First-principles data

With PET-OMat-S+D3(BJ) (machine-learned potential), we obtain for CuTlI4 (copper thallium iodide) in I-4 a shear modulus (Hill average) of 7.84 GPa, a Young's modulus (Hill average) of 19.86 GPa, an elastic constant C11 of 20.15 GPa, an elastic constant C12 of 10.76 GPa, an elastic constant C13 of 11.45 GPa and an elastic constant C33 of 20.36 GPa.
With r2SCAN, we obtain for CdPbSe2 (cadmium lead selenide) in Pmc21 an energy of formation of -0.62 eV/atom.
Calculations on CaSrSSe in R3m with r2SCAN yield a lattice constant a of 4.237 Å, a lattice constant c of 20.79 Å, a density of 3.680 g/cm³ and a mean distance to the nearest neighbour of 2.956 Å.
Calculations on Mg3Cd5Se4Te4 in R3m with r2SCAN yield a theoretical band gap of 0.91 eV.
With r2SCAN, we obtain for Rh5Ge3 in Cmmm a volume of 13.9 Å³/atom.
When unstrained CoPt (P4/mmm) is measured, the volume is 13.34 Å³/atom (diffraction). Calculations on L10 CoPt in P4/mmm (+1% uniaxial strain along [001]) with TM yield a volume of 13.1 Å³/atom.
With SevenNet-0 (machine-learned potential), we obtain for Na2AcYSe4 (sodium actinium yttrium selenide) in P2/m an energy of formation of -1.72 eV/atom.
With rSCAN, we obtain for Pt10InGa intermetallic in C2/m (remark: doubtful: it includes the strain energy of another functional's geometry) an energy of formation of -0.28 eV/atom.